the Tl2PdClBr3(010) surface (Amm2) (15.2 Å thin film) was studied in DFT (r2SCAN), where its electron affinity χ equals 4.1 eV.
Within r2SCAN+rVV10, Cr3Al (Pm-3n) is found to have a D(E) averaged from about 0.4 eV below to about 0.4 eV above EF of 0.643 states/eV per atom.
Ge_Te in B3 BeTe (on 1 of 27 sublattice sites) was studied in TASK, where its net spin magnetic moment per cell equals 2 μB and its maximum atom-resolved spin moment equals 0.280 μB.
W3OsS4 (P-1) was studied in DFT (PBEsol), where its heat of formation equals -0.3 eV atom⁻¹.
Within HSE06+D3(BJ), a sheet of VSe2H (R3m) (2 layers) is found to have an electron affinity χ of 4.1 eV.
the Al2NP(010) surface (Cm) (8.7 Å thin film) was studied in HISS, where its ionization potential equals 6.0 eV.
Within HISS+SOC, the Al5P4Sb(100) surface (I-4) (13.3 Å thin film) (remark: doubtful: it includes the strain energy of another functional's geometry) is found to have a surface energy γ of 1.6 J/m2.
Within r2SCAN+rVV10, the Ca3N2(100) surface (C2/m) (12.1 Å thin film) is found to have a surface energy γ of 1.1 J/m2.
Within hybrid DFT (HSE06), neutral Va_W in Co2WSi3 (P-4m2) (24-atom cell, chemical potentials of the pure elements) (remark: doubtful: it includes the strain energy of another functional's geometry) is found to have a defect formation energy of 2.4 eV.
Sc8C2TeSeS2 (C2/m) was studied in DFT (r2SCAN), where its mean atomic volume equals 21 A^3/atom.
Within hybrid DFT (HSE06), the Y2C electride(11-20) surface (8.9 Å thin film) (remark: doubtful: it includes the strain energy of another functional's geometry) is found to have a surface energy γ of 1.4 J/m2.
In experiments on La2Sb (I4/mmm), the volume is 32.32 Å³/atom (diffraction). Within PET-OMat-S (machine-learned potential), La2Sb (P4/nmm) is found to have a mean atomic volume of 33 A^3/atom.
A (101) film of Zr5Ga3 (about 7 Å thick, with In for the outermost Ga) was studied in N12, where its D(E) averaged from about 0.2 eV below to about 0.2 eV above EF equals 1.226 states/eV per atom.
Within hybrid DFT (HSE06), neutral Va_Tl in CaTl2O4 (Cmcm) (42 atoms per supercell) is found to have a computed widest band gap in the vicinity of the Fermi level of 0.673 eV, a computed HOMO-LUMO energy gap ΔEHL of 0.000 eV, a net spin magnetic moment per cell of 3 μB and a maximum atom-resolved spin moment of 0.857 μB.
Within r2SCAN+rVV10, a neutral Si vacancy in CaFeNiSi2 (I-4m2) (45-atom cell) is found to have a D(E) averaged from about 0.4 eV below to about 0.4 eV above EF of 0.608 states/eV per atom, a spin polarization P close to the Fermi level of -11.84 %, a net spin magnetic moment per cell of 18.64 μB and a maximum atom-resolved spin moment of 2.877 μB.
Within DFT (r2SCAN), the PdZrAs2(100) surface (P4/nmm) (9.7 Å thin film) is found to have a surface energy γ of 1.3 J/m2.
Neutral Va_Au (site 1 of 3) in Sr2Au4InGa3 (P-4m2) (30 atoms per supercell) was studied in mBEEF, where its D(E) averaged from about 0.4 eV below to about 0.4 eV above EF equals 0.439 states/eV per atom.
Within HISS, neutral Sn_Sb in MnSnSb2O8 (Cmmm) (24 atoms per supercell) (remark: not the ground state) is found to have a net spin magnetic moment per cell of 9 μB and a maximum atom-resolved spin moment of 4.397 μB.
Within PET-OMAD-S (machine-learned potential), neutral Ir_Pd (4-fold site) in Ca2IrPd3Ga4 (P-4m2) (30-atom cell, chemical potentials of the pure elements) is found to have a defect formation energy of 0.5 eV.
Ti substituting for Zr (14-fold site) in Zr3Pt5 (P4/mmm) (1 in 12) was studied in DFT (PBEsol), where its ΔE_sub equals 0.4 eV.
Within DFT (PBEsol), Lu substituting for Mo in beta-MoGe2 (I4/mmm) (1 in 9) is found to have a lattice constant a of 3.324 Å, a length of lattice vector c of 8.287 Å, an average distance from the dopant site to its 10 nearest neighbors of 2.790 Å and a per-atom volume change ΔV/V0 of 2.862 %.
YCuSnS3 (Ama2) was studied in SOGGA11, where its electron effective mass m* equals 0.86 m_0.
Within DFT (PBEsol), Mn2Te3 (P63/mcm) (remark: doubtful) is found to have a VRH Poisson's ratio of 0.166.
Neutral Ga_Pt (site 1 of 3) in Ca2MnPt4Ga3 (P-4m2) (30-atom cell, chemical potentials of the pure elements) was studied in hybrid DFT (HSE06) (remark: doubtful: it includes the strain energy of another functional's geometry), where its defect formation energy equals 1.8 eV.